Calculated properties

CaCdNb4O12 (C2/m), -1.5% uniaxial strain along [010] | HSE06 | lattice constant a: 11.15 Å | lattice constant b: 8.969 Å | lattice constant c: 5.289 Å | density: 5.090 g/cm³ | mean distance to the nearest neighbour: 2.010 Å | shortest distance from Nb to its first shell of neighbours: 1.955 Å
wurtzite cadmium(II) sulfide (No. 186), +0.5% [11̄00] uniaxial strain | HSE06 | lattice constant a: 4.186 Å | lattice constant c: 6.771 Å | density: 4.687 g/cm³ | mean distance to the nearest neighbour: 2.550 Å | shortest distance from S to its first shell of neighbours: 2.550 Å | longest distance from S to its first shell of neighbours: 2.556 Å; vs experimental value: unstrained CdS (P63mc): a = 5.83 Å; unstrained CdS (greenockite, P63mc): density 4.8 g/cm³ (specific gravity of mineral)
B₂Ce₃N₃Ni₂ (No. 139), biaxial ε_∥ = +1%, (001) plane | r2SCAN | lattice constant a: 3.599 Å | lattice constant c: 20.06 Å | density: 7.686 g/cm³ | mean distance to the nearest neighbour: 2.017 Å | shortest distance from N to its first shell of neighbours: 1.464 Å | longest distance from N to its first shell of neighbours: 2.556 Å; vs experimental value: unstrained B2Ce3N3Ni2 (I4/mmm): a = 3.57, c = 20.25 Å (295 K, X-ray powder diffraction)
Al₃Ru₂ (No. 139) | r2SCAN | lattice constant a: 3.078 Å | lattice constant c: 14.27 Å | density: 6.954 g/cm³ | mean distance to the nearest neighbour: 2.540 Å
HfNbPtS₆ (No. 156), +2% [112̄0] uniaxial strain | r2SCAN+D3(BJ) | lattice constant a: 3.518 Å | lattice constant c: 16.87 Å | density: 5.977 g/cm³ | mean distance to the nearest neighbour: 2.460 Å | shortest distance from Hf to its first shell of neighbours: 2.506 Å | longest distance from Hf to its first shell of neighbours: 2.523 Å
ordered ScSn₀.₇₅Ge₀.₂₅ (No. 25), -1% [001] uniaxial strain | r2SCAN | lattice constant a: 4.052 Å | lattice constant b: 4.207 Å | lattice constant c: 10.56 Å | density: 5.614 g/cm³ | mean distance to the nearest neighbour: 2.853 Å | shortest distance from Sn to its first shell of neighbours: 2.842 Å
ordered Cd₀.₂Hg₀.₈Se₀.₄Te₀.₆ (No. 119) | PBEsol | lattice constant a: 4.517 Å | lattice constant c: 31.61 Å | density: 7.495 g/cm³ | mean distance to the nearest neighbour: 2.735 Å
PdSeSnTe₃ (No. 156), biaxial ε_∥ = -0.75%, (0001) plane | r2SCAN | lattice constant a: 4.051 Å | lattice constant c: 11.38 Å | density: 7.049 g/cm³ | mean distance to the nearest neighbour: 2.796 Å | shortest distance from Te to its first shell of neighbours: 2.683 Å | longest distance from Te to its first shell of neighbours: 3.548 Å
AsFO (No. 4), biaxial ε_∥ = +1%, (010) plane | rev-vdW-DF2 | lattice constant a: 4.042 Å | lattice constant b: 4.383 Å | lattice constant c: 5.689 Å | density: 3.640 g/cm³ | mean distance to the nearest neighbour: 1.813 Å | shortest distance from F to its first shell of neighbours: 1.823 Å
epsilon-bismuth trioxide, +2% [100] uniaxial strain | r2SCAN (remark: doubtful: two programs disagree under PBEsol) | lattice constant a: 5.186 Å; vs experimental value: Bi2O3 (Pccn): a = 4.955, b = 12.73, c = 5.585 Å (293 K, diffraction, on the paper's own axes)
Cd5SSeTe3 (Cm), +4.5% biaxial strain in the (001) plane | HSE06 | lattice constant a: 24.43 Å | lattice constant b: 4.685 Å | lattice constant c: 5.912 Å | density: 5.375 g/cm³ | mean distance to the nearest neighbour: 2.715 Å | shortest distance from Cd to its first shell of neighbours: 2.584 Å
Mg₃Te₄Y (No. 65) | r2SCAN | lattice constant a: 8.659 Å | lattice constant b: 12.14 Å | lattice constant c: 4.201 Å | density: 5.058 g/cm³ | mean distance to the nearest neighbour: 2.991 Å | shortest distance from Te to its first shell of neighbours: 2.953 Å
LaMn₂NSi₂ (No. 65), -1% [100] uniaxial strain | PBEsol | lattice constant a: 5.527 Å | lattice constant b: 5.601 Å | lattice constant c: 5.337 Å | density: 6.412 g/cm³ | mean distance to the nearest neighbour: 2.238 Å | shortest distance from N to its first shell of neighbours: 1.967 Å
HgF (mercury(I) fluoride) (No. 139), at a pressure of 1 GPa | HSE06+D3 | lattice constant a: 3.676 Å | density: 9.834 g/cm³ | change in volume: -3.548 %; vs experimental value: HgF (I4/mmm) at ambient pressure: a = 3.673, c = 10.884 Å, density 8.73 g/cm³ (given as specific gravity)
MgPb₂S₂Se (No. 107) | r2SCAN | lattice constant a: 4.190 Å | lattice constant c: 17.37 Å | density: 6.335 g/cm³ | mean distance to the nearest neighbour: 2.641 Å
CrCuPt₆ (No. 139) | PBEsol | lattice constant a: 5.442 Å | lattice constant c: 7.689 Å | density: 18.76 g/cm³ | mean distance to the nearest neighbour: 2.720 Å